HSE run on Ca3Ag2Zn2P4 [P-3m1, No. 164] finished: ΔH_f = -0.78 eV atom⁻¹
GFN1-xTB (tight binding) run on Sn4GeSi3 [R3m] finished: elastic constant C44 = 13.90 GPa, Poisson's ratio from the Hill-averaged bulk and shear moduli = 0.339, Vickers hardness (empirical model) = 2.281 GPa, polycrystalline longitudinal sound velocity = 3.629 km s⁻¹, transverse sound velocity v_t of the polycrystalline aggregate = 1.790 km s⁻¹, θ_D^el = 197.5 K
r²SCAN run on Li2MgTiSe4 [I-4] finished: average electron effective mass = 2.01 m₀
DFT-LDA run on hcp Rh [P6_3/mmc, No. 194] (remark: without LO-TO splitting) finished: ω_max(Γ) = 260 cm-1
PET-OMat-S (machine-learned potential) run on chalcopyrite CuInSe2, ε_biax = +1.6% in the (110) plane finished: volume per atom = 25.8 Å³/atom [measured: unstrained CuInSe2 (I-42d): volume = 24.30 Å³/atom (293 K, diffraction)]
HSE run on ZrTiSi [I4/mmm, No. 139], ε_biax = +2.4% in the (001) plane finished: DOS within ~0.2 eV of E_F = 0.766 states/eV per atom, total energy per atom referenced to zero strain = 15.80 meV/atom, mean in-plane stress (negative in compression) = 5.759 GPa
HISS run on CaMgAu2 [P4/mmm] finished: elastic constant C13 = 48.29 GPa, elastic constant C33 = 108.3 GPa, elastic constant C44 = 30.10 GPa, Poisson's ratio from the Hill-averaged bulk and shear moduli = 0.321, polycrystalline longitudinal sound velocity = 3.270 km s⁻¹, transverse sound velocity v_t of the polycrystalline aggregate = 1.679 km s⁻¹
DFT-LDA run on AgHg2GaSe3S [Cm, No. 8] finished: computed band gap = 0.00 eV
r²SCAN run on Pt4CuAl3 [P4/mmm, No. 123], cell parameters taken from Ni4CuAl3 finished: computed band gap = 0.00 eV
GGA-PBEsol run on BaBi [C2/m] (remark: without LO-TO splitting) finished: ω_max(Γ) = 116 cm-1
GFN1-xTB (tight binding) run on orthorhombic NiSi [Pnma, No. 62], under uniaxial strain of +1% in the [100] direction (remark: doubtful: it relaxed to a cell whose proportions differ from the given one's by over 8%) finished: total energy per atom referenced to zero strain = 0.219 meV/atom, stress along the uniaxial loading direction (positive for tension) = 0.819 GPa
r²SCAN run on Pt2Te [P6_3/mmc, No. 194], [1-100] axis strained by +4.5%, remaining dimensions unchanged finished: average nearest-neighbour interatomic distance = 2.730 Å, minimum first-shell distance around Pt = 2.730 Å, maximum first-shell Pt–neighbour separation r_max = 2.934 Å
SevenNet-0 (machine-learned potential) run on GaAlB2N4 [Pm] finished: frequency of the lowest Γ-point optical mode (negative values denote imaginary frequencies) = 189.2 cm-1
HSE run on Ca2AlNbO6 [I4/m, No. 87] (remark: without LO-TO splitting) finished: ω_max(Γ) = 873 cm-1
optB88-vdW run on TiAuB [Cmcm] finished: volume per atom = 12.8 Å³/atom
r2SCAN+D3(BJ) run on TaNbO2I4 [Cm, No. 8] finished: ΔH_f = -1.64 eV atom⁻¹